Computed values

When Fe incorporated on the Mn sublattice in CaMnSi (space group P4/nmm, tetragonal) (12.5% Fe doping) is calculated with DFT-PBE, the lattice parameter a is 3.925 Å, the lattice parameter c is 7.723 Å, the mean distance between the dopant and its 4 nearest neighbours is 2.371 Å and the relative change in mean atomic volume is -0.938 %. We ran DFT-r2SCAN on a (11-20)-oriented surface of silver cobalt oxide (AgCoO2) (space group R-3m, rhombohedral) (5.7 Å slab) and found that its E_vac − E_VBM is 4.77 eV. When neutral antisite Zn on the N sublattice (next to 3 Si and 1 Zn) in zinc silicon nitride (ZnSiN2) (space group R3m, rhombohedral) (28 atoms per supercell) is calculated with DFT-r2SCAN, the net magnetic moment of the simulation cell (spin only) is 0.994 μ_B and the highest spin moment of any atom is 0.074 μ_B. When Si incorporated on the As sublattice in gallium arsenide (GaAs) (1 out of 16) is calculated with DFT (LDA) (remark: doubtful: it includes the strain energy of another functional's geometry), the substitution energy E_sub is 1.15 eV. When a (111)-oriented surface of niobium (Nb) (6.6 Å slab) is calculated with DFT-PBEsol, the workfunction is 3.69 eV. As measured, it has a work function of 4.36 eV (bcc, single crystal, (111) face). When SnGeSi4 (space group P3m1, trigonal) is calculated with DFT-r2SCAN, the lattice parameter a is 4.009 Å and the lattice parameter c is 9.827 Å. We ran HSE03 on a (10-10)-oriented film of cadmium selenide (CdSe) (~11 Å thick, outermost Se replaced by Te) and found that its calculated direct band gap is 1.442 eV. We ran DFT-PBEsol on the (100) surface of KNi2Se2 (space group I4/mmm) (7.8 Å film) and found that its workfunction is 3.84 eV. When a 2D sheet of ordered GaTe0.5Se0.5 (space group R3m, rhombohedral) (layer count 2) is calculated with DFT (LDA), the calculated band gap Eg is 0.92 eV. In the lab, GaTe0.5Se0.5 (alloy, monoclinic, C2/m) shows a band gap of 1.8 eV (nanostructure, photoluminescence). When the (001) surface of rutile VO2 (space group P42/mnm) (5.7 Å film) is calculated with vdW-DF2 (remark: doubtful: it includes the strain energy of another functional's geometry), the surface energy per unit area is 1.02 J m-2. We ran rVV10 on a sheet of FeOCl (space group Pmmn) (3 layers) (remark: not the ground state) and found that its calculated band gap Eg is 0.00 eV. When bulk FeOCl (Pmmn) is measured, the band gap is 1.9 eV. When a (110)-oriented film of indium antimonide (InSb) (~11 Å thick, outermost Sb replaced by As) is calculated with DFT (LDA), the ⟨dNN⟩ is 2.705 Å, the thickness d from the bottommost to the topmost atom is 9.197 Å and the first-neighbor distance from a substitutional site to the film's host atoms is 2.629 Å. When a (111)-oriented surface of lithium arsenide (Li3As) (space group Pm-3m, cubic) (9.1 Å slab) is calculated with DFT-r2SCAN, the workfunction is 3.76 eV. When a sheet of α-PtO2 (space group P-3m1) (1 layer) is calculated with DFT (LDA), the calculated direct band gap is 2.097 eV. We ran revPBE on a neutral C vacancy in 2H-SiC (space group P63mc) (36-atom cell) and found that its calculated largest energy gap near the Fermi level is 1.483 eV and its calculated highest occupied to lowest unoccupied eigenvalue gap is 0.000 eV. When undoped SiC (2H, P63mc) is measured, the band gap is 3.2 eV. We ran rev-vdW-DF2 on Zr incorporated on the Ta sublattice in TiTaC2 (space group R-3m, rhombohedral) (1 out of 7) and found that its electronic density of states near the Fermi level (within about 0.4 eV) is 0.282 states/eV per atom. We ran r²SCAN+D3(BJ) on a neutral S vacancy (site 3 of 7) in W4S7Te (space group P3m1) (36-atom cell) and found that its calculated largest energy gap near the Fermi level is 0.251 eV and its calculated highest occupied to lowest unoccupied eigenvalue gap is 0.000 eV. We ran DFT-PBEsol on Ga8GeAs7 (space group P-4m2, tetragonal) (two widely spaced dopants) and found that its shortest Ge···Ge pair distance d_min is 5.688 Å. We ran DFT-PBEsol on the (11-20) surface of In3GaN4 (space group R3m) (8.6 Å film) and found that its E_vac − E_VBM is 5.22 eV. When TiGeSi2N4O2 (space group P1, triclinic) is calculated with DFT-PBE, the static dielectric constant ε0 is 8.0. We ran DFT-PBE on Li2Na5AgO4 (space group C2/m) and found that its calculated density is 2.809 g/cm^3, its ⟨dNN⟩ is 2.145 Å, its lattice parameter a is 11.70 Å, its lattice parameter b is 5.833 Å, its lattice parameter c is 5.619 Å and its ∠(a, c) of the conventional cell is 112.0 degrees. We ran HSE06@PBE on Ga6P3Sb2As (100) (space group C2, monoclinic) (12.3 Å slab) and found that its calculated band gap Eg is 1.43 eV. When Sb incorporated on the Sn sublattice (site 2 of 3) in CdSn5O6 (space group Pmm2, orthorhombic) (1 out of 10) is calculated with DFT-PBE, the lattice parameter a is 3.850 Å, the lattice parameter b is 11.63 Å, the lattice parameter c is 4.889 Å, the mean distance between the dopant and its 4 nearest neighbours is 2.111 Å and the relative change in mean atomic volume is -2.259 %. When a (010)-oriented surface of güggenite (MgCu2O3) (9.5 Å slab) is calculated with DFT-PBE (remark: doubtful), the near-EF spin polarization is -2.78 %.